DFT results

Task: estimate the BEEF-vdW result for ZrTiGe2Sb2 (P4mm).
Answer: computed electronic band gap 0.00 eV

Q: What does MACE-MPA-0 (machine-learned potential) give for AgScGeO4 (I-4)?
A: The bulk elastic modulus is 49 GPa.

Task: estimate the PBEsol+D3(BJ) result for MgCdZn2S4 (P-42m) (+2% biaxial strain in (001), no Poisson relaxation).
Answer: ΔE vs. the undeformed cell 7.039 meV atom⁻¹ and average in-plane stress (tensile positive) 2.812 GPa

Q: What does PET-MAD-S 1.6 (machine-learned potential) give for Zr3Ir2RhAl3 (P-62m)?
A: The modulus of rigidity (Hill average) is 48.92 GPa, the Hill Young's modulus E_H is 132.3 GPa, the elastic stiffness c11 is 244.8 GPa, the elastic stiffness c12 is 92.52 GPa, the elastic stiffness c13 is 145.4 GPa and the elastic stiffness c33 is 143.1 GPa.

Task: estimate the GGA-PBEsol result for ZrSiC2 (R3m).
Answer: mean atomic volume 13.2 Å³/atom

Task: estimate the PET-OMat-S (machine-learned potential) result for Fe2MnPd (Cmmm) (remark: not the ground state).
Answer: mean atomic volume 12.8 Å³/atom

Q: What does B3PW91 give for Li3Nb2BiO9 (P-3m1)?
A: The computed electronic band gap is 3.38 eV.

Q: What does GGA-PBEsol give for BaAu2SnO2Se2 (C2)?
A: The CBM effective mass is 0.45 mₑ.

Q: What does SevenNet-l3i5 (machine-learned potential) give for Mn2Co4In5Ga (I4/mmm)?
A: The modulus of rigidity (Hill average) is 23.63 GPa, the Hill Young's modulus E_H is 66.05 GPa, the maximum zone-centre vibrational frequency of the computational cell is 210.8 1/cm, the mixing energy relative to MnCo2Ga3 and MnCo2In3 in the P4/mmm structure is 17.14 meV atom⁻¹, the ν (Hill average) is 0.397 and the polycrystalline longitudinal elastic wave velocity v_l is 3.983 km s⁻¹.

Task: estimate the HSE12s+SOC result for Ti2Ru3PtAl2 (P4/mmm).
Answer: mean atomic volume 13.8 Å³/atom

Q: What does LDA give for K3HF2 (P-3m1) (remark: without LO-TO splitting)?
A: The maximum zone-center phonon frequency (no LO-TO splitting) is 797 1/cm.

Task: estimate the GGA-PBEsol result for LaAuAl (C2/m).
Answer: mean atomic volume 24.3 Å³/atom

Task: estimate the HSE06 result for ZrMoW2N2 (Amm2).
Answer: computed electronic band gap 0.00 eV

Task: estimate the GW (G0W0@HSE06) result for CsBrF2 (Pnnm).
Answer: computed electronic band gap 8.09 eV

Q: What does mBEEF give for BaIrSnO6 (P312) (remark: not the ground state)?
A: The mean atomic volume is 15.9 Å³/atom.

Q: What does HISS give for PbSc2RuO6 (R3)?
A: The magnetization M is 0.20 μB per atom.

Q: What does PET-OMat-S (machine-learned potential) give for beta-Al2TiO5 (Cmcm)?
A: The mean atomic volume is 10.5 Å³/atom.

Task: estimate the LDA result for Hf2MnRu (Fm-3m) (using the Ta2MnRu cell parameters).
Answer: magnetization M 0.00 μB per atom

Q: What does PET-OMat-S (machine-learned potential) give for Sr2MnO3 (Immm)?
A: The lowest zone-center optical phonon frequency (negative if imaginary) is 113.7 1/cm.

Task: estimate the r²SCAN+D3(BJ) result for Ag2In2TeSe3 (C2).
Answer: mean atomic volume 29.0 Å³/atom

Task: estimate the GGA-PBEsol result for Ba2AlNbO6 (Fm-3m) (-2.4% axial strain in the [111] direction).
Answer: mean atomic volume 12.3 Å³/atom

Task: estimate the HSE06 result for Y2Pt3Zn (R-3m).
Answer: DOS within ~0.2 eV of E_F 0.375 states/eV per atom

As measured, LaNiGa (P21/c) has a volume of 20.64 Å³/atom (diffraction).
Q: What does optPBE-vdW give for LaNiGa (P-6m2)?
A: The mean atomic volume is 21.7 Å³/atom.

Task: estimate the GGA-PBEsol result for Nb2MoRu4Ag (P4/mmm).
Answer: lattice parameter along the a axis 4.245 Å, lattice parameter c 6.679 Å, crystal density 10.95 g/cm³ and average distance from each atom to its closest neighbor 2.677 Å

Q: What does PET-OMat-S (machine-learned potential) give for Nb4RuAlC2 (P-6m2)?
A: The bulk elastic modulus is 195 GPa.

Task: estimate the HSE06 result for Pt2CoAl3 (P4/mmm) (+0.75% uniaxial strain along [110]).
Answer: lowest zone-center optical phonon frequency (negative if imaginary) 49.83 1/cm

Task: estimate the HSE06+D3 result for SO2 (P212121) (shear strain of +4.5% between the [001] and [010] directions).
Answer: computed electronic band gap 4.49 eV

Q: What does GGA-PBEsol give for VMn3Sn2C2 (P3m1) (using the VMn3Ga2C2 cell parameters) (remark: doubtful)?
A: The lowest zone-center optical phonon frequency (negative if imaginary) is 91.06 1/cm.

Q: What does OFR2 give for ZrCoNiSi2 (I-4m2)?
A: The mean atomic volume is 13.4 Å³/atom.

Task: estimate the HSE06+D3(BJ) result for ZrTe2 (R-3m) (+1.2% uniaxial strain along [11-20]).
Answer: mean atomic volume 29.3 Å³/atom

Q: What does DD-r²SCANH give for SrCa2NAs (P4/mmm)?
A: The computed electronic band gap is 1.33 eV.

Q: What does AM05 give for CaSn2Se3 (Immm) (remark: doubtful: it includes the strain energy of another functional's geometry)?
A: The heat of formation is -0.92 eV atom⁻¹.